According to LDA, Ga4As2BrCl (space group Pm) has a hole effective mass mh* harmonically averaged over directions of 0.879 m_e.
At the PBE+D3(BJ) level, hexagonal Ga2AuBi3 (11-20) (space group P6/mmm) (10.9 Å film) shows a WF of 4.22 eV.
At the TPSS level, rhombohedral BiSb (11-20) (space group R3m) (8.8 Å film) shows a VBM depth below vacuum of 4.27 eV.
At the r²SCAN level, the (11-20) surface of Al3As2Sb (space group P3m1) (4.1 Å film) shows a specific surface energy of 0.58 J m-2.
According to HSE, trigonal Cu2GaAlO4 (11-20) (space group P-3m1) (7.4 Å film) has a VBM depth below vacuum of 5.65 eV.
At the PET-OMat-S (machine-learned potential) level, substitutional C on the N site (C_N) (next to 5 Hf and 1 V) in orthorhombic Hf3VN4 (space group Cmmm) (1 in 16) shows an energy of substitution of 1.38 eV.
According to r²SCAN, LiAsSe2 (space group Cc) has a cell volume per atom of 22.7 Å3/atom. When it is measured, the volume is 21.74 Å³/atom (100 K, diffraction).
At the PBE+D3(BJ) level, substitutional As on the Te site (AsTe) in trigonal Sn2S2SeTe (space group P3m1) (1 in 4) shows a lattice parameter a of 3.756 Å, a lattice constant c of 12.28 Å, an average of the 3 shortest interatomic distances from the doping site of 2.703 Å and a change in average atomic volume of -1.147 %.
According to r²SCAN, monoclinic ordered Hf0.5Zr0.5N (space group C2/m) has a mean density of states in a window of roughly ±0.2 eV centred on EF of 0.303 states/eV per atom.
According to rev-vdW-DF2, substitutional Al on the Ge site (AlGe) (site 1 of 4) in monoclinic ordered GeS0.25Se0.75 (space group Pm) (12.5% Al) has a lattice parameter a of 4.340 Å, a b of 3.835 Å, a lattice constant c of 10.84 Å, an average of the 3 shortest interatomic distances from the doping site of 2.511 Å and a change in average atomic volume of -1.783 %.
According to SevenNet-0 (machine-learned potential), Br substituting for Te in HgZnSeTe (space group Pmm2) (1 in 8) has an energy of substitution of -0.71 eV.
At the GGA-PBE level, a neutral W vacancy (VW) in orthorhombic HfWO5 (space group Pmma) (28-atom cell, from the pure elements) shows an E_form of 16.22 eV.